[GGA-PBEsol] Au4SnBi in R3, In substituting for Bi, 1 in 4: density of states within about 0.4 eV of the Fermi level = 0.337 states/eV per atom
[r²SCAN] ordered GaP₀.₅As₀.₅ in Pm, no. 6, neutral gallium vacancy defect (site 6 of 6), relative to the pure elements, supercell of 24 atoms (remark: doubtful): formation energy = 4.23 eV
[GGA-PBEsol] Zr4CN in Cmmm, (010) surface, 3.8 Å film: surface energy = 2.11 J/m²
[WC] B2 GaCo (110), slab thickness = 12.2 Å: work function = 4.94 eV
[r²SCAN] CoPtAgAl in F-43m, (110) surface, 8.6 Å film: spin polarisation near the Fermi level = -26.45 %
[PET-OMat-S (machine-learned potential)] ordered Sn₀.₅Ge₀.₂₅Si₀.₂₅ in P3m1, no. 156: shear modulus (Hill average) = 25.62 GPa, Young's modulus (Hill average) = 65.05 GPa, elastic constant C11 = 81.04 GPa, elastic constant C12 = 30.19 GPa, elastic constant C13 = 25.30 GPa, elastic constant C33 = 101.2 GPa
[WC] AgCuZn₂ in P4/mmm, no. 123: volume = 13.7 Å³ per atom
[GGA-PBEsol] Hf6O in P-31c, C substituting for O, 12.5% C: density of states within about 0.4 eV of the Fermi level = 0.597 states/eV per atom
[r²SCAN] GeSi₂C₂Sn in P3m1, no. 156: density of states within about 0.4 eV of the Fermi level = 0.117 states/eV per atom
[PET-OMat-S (machine-learned potential)] Nb₂CN (101̄0) in R3̄m, no. 166, slab thickness = 3.6 Å: surface energy = 2.21 J/m²
[GGA-PBEsol] fcc Pd (110), slab thickness = 6.8 Å: density of states within about 0.2 eV of the Fermi level = 2.252 states/eV per atom
[LDA] berndtite (SnS₂) in P3̄m1, no. 164, free-standing 2D crystal, 1 ML: ionization potential = 6.92 eV [observed: SnS2 (P-3m1): ionisation energy = 6.44 eV (single crystal, 300 K, slight surface contamination, possible band bending, XPS)]
[GGA-PBEsol] CuPt-ordered In₀.₅Ga₀.₅As (112̄0), slab thickness = 8.3 Å: computed band gap = 1.03 eV [observed: In0.5Ga0.5As (alloy): band gap = 0.8 eV (polycrystal, 100 K, direct, n = 5e16 to 2.5e18 cm-3, photoconductivity)]
[EAM (force field)] fcc Cu (311), slab thickness = 4.3 Å: surface energy = 1.40 J/m² [observed: Cu (Fm-3m): mean surface energy = 1.72 J/m² (at melting point)]
[GGA-PBEsol] IrPtSi₂ in P2₁/m, no. 11, silicon-site antimony (6-fold site), sublattice concentration 1/16: substitution energy = 1.72 eV
[PET-OMat-S (machine-learned potential)] ordered Ta₀.₅Nb₀.₅P in Cm, no. 8 (remark: without LO-TO splitting): highest zone-center phonon frequency = 417 cm⁻¹
[GGA-PBE] Mg₁₇La₂ in P6₃/mmc, no. 194, magnesium-site cadmium (12-fold site), sublattice concentration 1/34: density of states within about 0.4 eV of the Fermi level = 0.461 states/eV per atom
[LDA] Ge2Sb2Se5 in P-3m1: bulk modulus = 52 GPa
[r²SCAN] 3C-SiC (110) in F4̄3m, no. 216, 6.2 Å thick hydrogen-passivated film: ionization potential = 5.36 eV
[vdW-DF-cx] InGaN2 in R3m, (11-20) surface, 10.2 Å film: electron affinity = 4.59 eV
[GGA-PBEsol] ScTaC₂ (112̄0) in R3̄m, no. 166, slab thickness = 9.5 Å: work function = 3.68 eV
[GGA-PBE] rocksalt NiH: mean Fermi velocity = 4.209 10⁵ m/s
[HSE06@PBE] MoTeSe, free-standing 2D crystal: electron affinity = 3.55 eV
[LDA] TiSnSe₄ in P2/m, no. 10, free-standing 2D crystal, 1 ML: density of states within about 0.2 eV of the Fermi level = 0.217 states/eV per atom
[PBE+D4] ZnI₂O₆ in P3, no. 143, neutral lithium in an interstitial position, relative to the pure elements, supercell of 27 atoms (remark: doubtful: it includes the strain energy of another functional's geometry): formation energy = -1.69 eV
[r²SCAN] ordered Hf₀.₂₅Zr₀.₇₅O₂ in I4̄2m, no. 121: computed band gap = 4.72 eV
[vdW-DF2] Sc₂O₃ (0001) in R3̄c, no. 167, slab thickness = 9.4 Å: electron affinity = 4.20 eV
[rev-vdW-DF2] defect chalcopyrite CdGa₂Se₄ in I4̄, no. 82, gallium-site silicon (site 1 of 2), 10% Si doping, -0.5% biaxial strain in the (001) plane: computed widest gap near the Fermi level = 1.190 eV, computed gap between filled and empty levels = 0.000 eV [observed: undoped CdGa2Se4 (I-4): band gap = 2.47 eV (powder, 295 K, diffuse reflectance)]
[RPBE] ordered Sn₀.₅Ge₀.₅C in P2₁/m, no. 11: computed band gap = 0.00 eV
[PET-MAD-S 1.6 (machine-learned potential)] InGaTe2 in R-3m: volume = 27.7 Å³ per atom
[GGA-PBE] ordered Hf₀.₅Ti₀.₅O₂ (100) in Pmn2₁, no. 31, slab thickness = 7.8 Å: ionization potential = 7.45 eV
[LDA] beta-PbO in Pbcm, Ga substituting for Pb, 1 in 16: net spin moment of the cell = 1 μB, largest spin moment on one atom = 0.570 μB